| Compound | Space group | Case | Theory | Remark | Result | measured |
|---|---|---|---|---|---|---|
| FeSi-type RuSi | P213 | Zn substituting for Si, 1 in 16 | r2SCAN | - | lattice parameter a 4.709 Å; average bond length at the dopant site (13 nearest neighbors) 2.717 Å; relative change in mean atomic volume 0.229 % | - |
| tetragonal cobalt distannide (CoSn2) | No. 140 | Ti_Sn, 1-in-16 replacement | r2SCAN | - | lattice parameter a 6.274 Å; lattice constant c 5.416 Å; average bond length at the dopant site (15 nearest neighbors) 3.090 Å; relative change in mean atomic volume -1.371 % | - |
| orthorhombic NbW | No. 65 | - | r2SCAN | - | lattice parameter a 3.218 Å; lattice parameter b 4.559 Å; lattice constant c 4.571 Å; volumetric mass density 13.70 g cm⁻³; mean NN distance 2.790 Å; minimum interatomic distance 2.790 Å | - |
| WZ indium(III) phosphide | - | Na_In, 1-in-18 replacement | r2SCAN | - | lattice parameter a 4.177 Å; lattice constant c 6.873 Å; average bond length at the dopant site (4 nearest neighbors) 2.706 Å; relative change in mean atomic volume 0.817 % | - |
| orthorhombic MgVO3 | No. 63 | Mn_V, 1-in-8 replacement | HSE06 | - | lattice parameter a 5.242 Å; lattice parameter b 10.06 Å; lattice constant c 5.212 Å; average nearest-neighbor distance at the doped site 1.728 Å; relative change in mean atomic volume -0.652 % | - |
| rhombohedral CdIn4As4Se | No. 160 | S_As (site 1 of 4), 1-in-16 replacement | r2SCAN | - | lattice parameter a 4.344 Å; lattice constant c 52.69 Å; average bond length at the dopant site (4 nearest neighbors) 2.670 Å; relative change in mean atomic volume 0.412 % | - |
| cubic Mn2CoSn | No. 216 | - | r2SCAN | doubtful: the run may have ended in a false, metastable or unconverged electronic or spin state | lattice parameter a 6.204 Å | a = 6.059 Å (polycrystal, powder XRD) |
| CoAgCu6 | P4/mmm | - | PBEsol | - | lattice parameter a 3.640 Å; lattice constant c 7.190 Å | - |
| trigonal YNiSn | No. 157 | - | r2SCAN | - | lattice parameter a 7.252 Å; lattice constant c 3.918 Å | - |
| monoclinic PtSeTe | No. 12 | - | PBEsol | - | lattice parameter a 12.18 Å; lattice parameter b 3.898 Å; lattice constant c 6.742 Å; volumetric mass density 9.859 g cm⁻³; mean NN distance 2.577 Å; conventional unit-cell parameter β 122.3 deg | - |
| chalcopyrite magnesium germanium phosphide | - | Cl_P, 1-in-16 replacement | HSE06 | - | lattice parameter a 5.745 Å; lattice constant c 10.84 Å; average bond length at the dopant site (4 nearest neighbors) 2.666 Å; relative change in mean atomic volume 1.489 % | - |
| orthorhombic Ga5Al2As3Sb4 | No. 44 | Sn_Ga (next to 3 As and 1 Sb), 1-in-10 replacement | r2SCAN | - | lattice parameter a 4.287 Å; lattice parameter b 29.57 Å; lattice constant c 5.954 Å; average bond length at the dopant site (4 nearest neighbors) 2.729 Å; relative change in mean atomic volume 2.593 % | - |